Lu₁₀CuAu (I4/mmm), +2.4% [001] uniaxial strain | r2SCAN (remark: without LO-TO splitting) | highest zone-center phonon frequency: 119 cm⁻¹
rock-salt NaCl (Fm-3m) | LDA (remark: without LO-TO splitting) | highest zone-center phonon frequency: 189 cm⁻¹ [experimental value: NaCl (Fm-3m): highest zone-centre phonon 164 cm⁻¹ (film, far-infrared transmission)]
CsRbPtH₂ (R3m) | r2SCAN (remark: without LO-TO splitting) | highest zone-center phonon frequency: 2035 cm⁻¹
Y₃Zn₂In (P4/mmm) | PBEsol (remark: without LO-TO splitting) | highest zone-center phonon frequency: 154 cm⁻¹